formula; space group; system; theory; remark; result; experiment
CaGeLa2O6; R-3; -; PBEsol; -; "hole mass (harmonic mean over directions) 1.356 m_e; shear modulus (Hill average) 51.26 GPa; Young's modulus (Hill average) 136.3 GPa; elastic constant C11 235.3 GPa; elastic constant C12 96.68 GPa"; -
Sc-Ag compound ScAg5; C2/m; -; r²SCAN; -; energy of formation -0.1 eV/atom; -
Ge2N2O; Cmc2_1; +3.38% shear strain between [100] and [010]; PBEsol; -; mean electron mass 0.32 m_e; -
barium ruthenium oxide BaRuO4; I4_1/amd; -; OFR2; -; net moment 0.0 μB/atom; -
SrMgBi4O8; Cm; -; LDA; doubtful; hole mass (harmonic mean over directions) 1.629 m_e; -
Ca-Mg-Pd-Ga compound Ca2MgPd4Ga3; P-4m2; -; PBEsol; -; volume 19 Å³/atom; -
D022 Pt3V; -; +1.5% biaxial strain in the (100) plane; MACE-MPA-0 (machine-learned potential); -; volume 15 Å³/atom; unstrained Pt3V (I4/mmm): volume = 14.58 Å³/atom (diffraction)
AgTaO3; Pm-3m; -; LDA; -; calculated band gap 1.6 eV; -
alpha-germanium selenide; -; -3% biaxial strain in the (001) plane; r²SCAN+rVV10; -; "lattice constant a 10.68 Å; lattice constant b 3.691 Å; lattice constant c 4.710 Å; density 5.425 g/cm³; mean distance to the nearest neighbour 2.534 Å; shortest distance from Se to its first shell of neighbours 2.534 Å"; "GeSe (Pnma): a = 10.842, b = 3.839, c = 4.395 Å (295 K, powder XRD, on the paper's own axes); unstrained GeSe (Pnma): density = 5.6 g/cm³"
gold zinc fluoride Au2Zn2F7; C2/m; -; PBEsol; without LO-TO splitting; top optical phonon 560 cm-1; -
Li2MgCdSb2; P-4m2; on the lattice of Li2MgCdBi2; PBEsol; -; calculated band gap 0.6 eV; -
Co-Pt-Ni compound Co6PtNi; Pmm2; -; r²SCAN; -; "density of states within about 0.2 eV of the Fermi level 0.797 states/eV per atom; spin polarisation near the Fermi level -63.97 %; largest spin moment on one atom 1.913 μB"; -
rubidium silver ruthenium chloride RbAgRuCl6; P312; -; r²SCAN; -; energy of formation -1.0 eV/atom; -
Sb2S3 (antimony trisulfide); P2_1/m; -; SOGGA; -; elastic Debye temperature 219.1 K; Sb2S3 (orthorhombic, Pnma): Debye temperature = 310 K
CS2 (carbon disulfide); P6_3/mmc; at 1.5 GPa; rVV10; -; volume 14 Å³/atom; -
Ir-Co-Ag compound IrCo3Ag; R3m; -; LDA; -; "density of states within about 0.2 eV of the Fermi level 1.304 states/eV per atom; spin polarisation near the Fermi level -28.36 %; largest spin moment on one atom 1.604 μB"; -
NaHSe (sodium hydrogen selenide); P2_1/m; +2.25% shear strain between [001] and [010]; r²SCAN; -; "energy relative to the unstrained cell 0.198 meV/atom; shear stress 0.150 GPa"; -
Hg3Cu7; C2/m; +1.5% uniaxial strain along [001]; PBEsol; -; "density of states within about 0.2 eV of the Fermi level 0.275 states/eV per atom; uniaxial stress, positive in tension 1.262 GPa"; -
lutetium vanadium nitride LuVN2; P6_3/mmc; -; PET-OMAD-S (machine-learned potential); -; "elastic constant C44 161.1 GPa; Poisson's ratio (Hill average) 0.202; longitudinal speed of sound in a polycrystal 6.863 km/s; transverse speed of sound in a polycrystal 4.192 km/s; elastic Debye temperature 635.7 K"; -
GaVO4 (gallium vanadate); P2/c; -; PBEsol+DMFT; -; "largest lasting moment of a d shell in the paramagnet 0.000 μB; largest instantaneous moment of a d shell 1.446 μB"; -
PF3 (phosphorus trifluoride); Ama2; -1.5% biaxial strain in the (100) plane; r²SCAN+D4; doubtful; hole mass (harmonic mean over directions) 4.827 m_e; -
ordered Rb0.8K0.2H; R-3m; -; PBEsol; doubtful; mean electron mass 0.47 m_e; -
rubidium zinc bromide RbZn2Br5; C2; -; HSE06; -; mean distance from the Br site to its first shell of neighbours 2.429 Å; -
ordered Hf0.125Ti0.875O2; P1; -; r²SCAN; -; hole mass (harmonic mean over directions) 1.588 m_e; -
Ca-Al compound CaAl2; R-3m; -; LDA; doubtful: it relaxed to a cell whose proportions differ from the given one's by over 8%; "density of states within about 0.2 eV of the Fermi level 0.546 states/eV per atom; mean Fermi velocity 6.396 10⁵ m/s"; -
Mn-Pt-Sn compound MnPt14Sn; P4/mmm; -; PBEsol; without LO-TO splitting; top optical phonon 203 cm-1; -
zirconium molybdenum germanide Zr2MoGe6; C222; -; HSEsol; -; volume 16 Å³/atom; -
Mg-Sc-Pt compound MgSc3Pt2; P4/mmm; on the lattice of MgSc3Ni2; LDA; -; density of states within about 0.2 eV of the Fermi level 0.900 states/eV per atom; -
kesterite-type copper zinc germanium sulfide; -; -3% uniaxial strain along [110], other dimensions held; LDA; -; calculated band gap 0.8 eV; unstrained Cu2ZnGeS4 (I-4): band gap = 2.25 eV (single crystal, spectroscopic ellipsometry at room temperature)
orthorhombic tin monosulfide; Pnma; +0.8% biaxial strain in the (001) plane; LAK; -; calculated band gap 1.4 eV; unstrained SnS (orthorhombic, Pnma): band gap = 1.08 eV (single crystal, 300 K, indirect, optical absorption)
Ba4Bi2MgN2Sr; Cmmm; -; AM05; -; calculated band gap 0.0 eV; -
Cd2Hg2ZnSe5; I-4m2; +2% uniaxial strain along [001]; Stillinger-Weber (force field); -; "energy relative to the unstrained cell 1.790 meV/atom; uniaxial stress, positive in tension 1.081 GPa"; -